{"formula": "orthorhombic In2O3 (diindium trioxide)", "sg": "Pbcn", "case": "+1.5% (010) biaxial strain", "xc": "PET-OMat-S (machine-learned potential)", "min. optical phonon freq. at Γ (imag. as negative) [cm^-1]": 93.06}
{"formula": "monoclinic Hg3S2Se", "sg": "C2/c", "xc": "PET-OMat-S (machine-learned potential)", "min. optical phonon freq. at Γ (imag. as negative) [cm^-1]": 14.78}
{"formula": "hexagonal ScTe (scandium monotelluride)", "sg": "P6_3/mmc", "case": "at 4.5 GPa", "xc": "PET-OMat-S (machine-learned potential)", "min. optical phonon freq. at Γ (imag. as negative) [cm^-1]": 81.02}
{"formula": "rhombohedral F6GaRh", "sg": "R-3", "xc": "PBEsol", "min. optical phonon freq. at Γ (imag. as negative) [cm^-1]": 157.3, "relative permittivity ε_r (electronic contribution, averaged over directions)": 3.359, "isotropically averaged refractive index n(λ → ∞)": 1.833, "birefringence (n_e − n_o)": 0.073}
{"formula": "trigonal Ca2Ni3", "sg": "P-3m1", "xc": "PET-OMat-S (machine-learned potential)", "min. optical phonon freq. at Γ (imag. as negative) [cm^-1]": 86.97}
{"formula": "orthorhombic BaBi2CaZn", "sg": "Cmc2_1", "xc": "PBEsol", "min. optical phonon freq. at Γ (imag. as negative) [cm^-1]": 40.05}
{"formula": "orthorhombic ZnGa2O4 (zinc gallium oxide)", "sg": "Imma", "xc": "PET-OMat-S (machine-learned potential)", "min. optical phonon freq. at Γ (imag. as negative) [cm^-1]": 95.69, "mean phonon thermal conductivity κ_ph at a temperature of 300 K [W/mK]": 14.03, "directionally averaged lattice thermal conductivity at 300 K without isotope scattering [W/mK]": 14.27, "measured": "ZnGa2O4 (Fd-3m): thermal conductivity = 22.9 W/(m K) (single crystal, 295 K, 2-omega method)"}
{"formula": "tetragonal RuO4 (ruthenium tetraoxide)", "sg": "I-42m", "case": "at 6 GPa", "xc": "PET-MAD-S 1.6+D3(BJ) (machine-learned potential)", "min. optical phonon freq. at Γ (imag. as negative) [cm^-1]": 156.7}
{"formula": "monoclinic Al5Ni", "sg": "C2/m", "xc": "EAM (force field)", "min. optical phonon freq. at Γ (imag. as negative) [cm^-1]": 126.5}
{"formula": "triclinic C5H3ClN2O2", "sg": "P1", "case": "at 2 GPa", "xc": "SevenNet-0+D3(BJ) (machine-learned potential)", "min. optical phonon freq. at Γ (imag. as negative) [cm^-1]": 54.09}
{"formula": "tetragonal K2Se4TaTl", "sg": "I-42m", "case": "in the Rb2TlTaSe4 lattice", "xc": "r²SCAN+D3(BJ)-ATM", "min. optical phonon freq. at Γ (imag. as negative) [cm^-1]": 34.77, "relative permittivity ε_r (electronic contribution, averaged over directions)": 4.665, "isotropically averaged refractive index n(λ → ∞)": 2.160, "birefringence (n_e − n_o)": 0.349}
{"formula": "tetragonal LuMo5", "sg": "P4/mmm", "case": "uniaxial [100] strain of +0.5%", "xc": "r2SCAN", "min. optical phonon freq. at Γ (imag. as negative) [cm^-1]": 65.21}
{"formula": "monoclinic RbHS (rubidium bisulfide)", "sg": "P2_1/m", "case": "+1.5% (010) biaxial strain", "xc": "r2SCAN", "min. optical phonon freq. at Γ (imag. as negative) [cm^-1]": 36.01, "relative permittivity ε_r (electronic contribution, averaged over directions)": 2.623, "isotropically averaged refractive index n(λ → ∞)": 1.620}
{"formula": "tetragonal MgPd2Pt", "sg": "P4/mmm", "case": "under biaxial strain of +2% in the (001) plane, other dimensions fixed", "xc": "HSE12s", "min. optical phonon freq. at Γ (imag. as negative) [cm^-1]": 109.0}
{"formula": "orthorhombic As3GaIn4P2", "sg": "Imm2", "case": "+1% (001) biaxial strain", "xc": "PBEsol", "min. optical phonon freq. at Γ (imag. as negative) [cm^-1]": 43.87}
{"formula": "rhombohedral Cd4S2Te3Zn", "sg": "R3m", "xc": "PBEsol", "min. optical phonon freq. at Γ (imag. as negative) [cm^-1]": 21.45}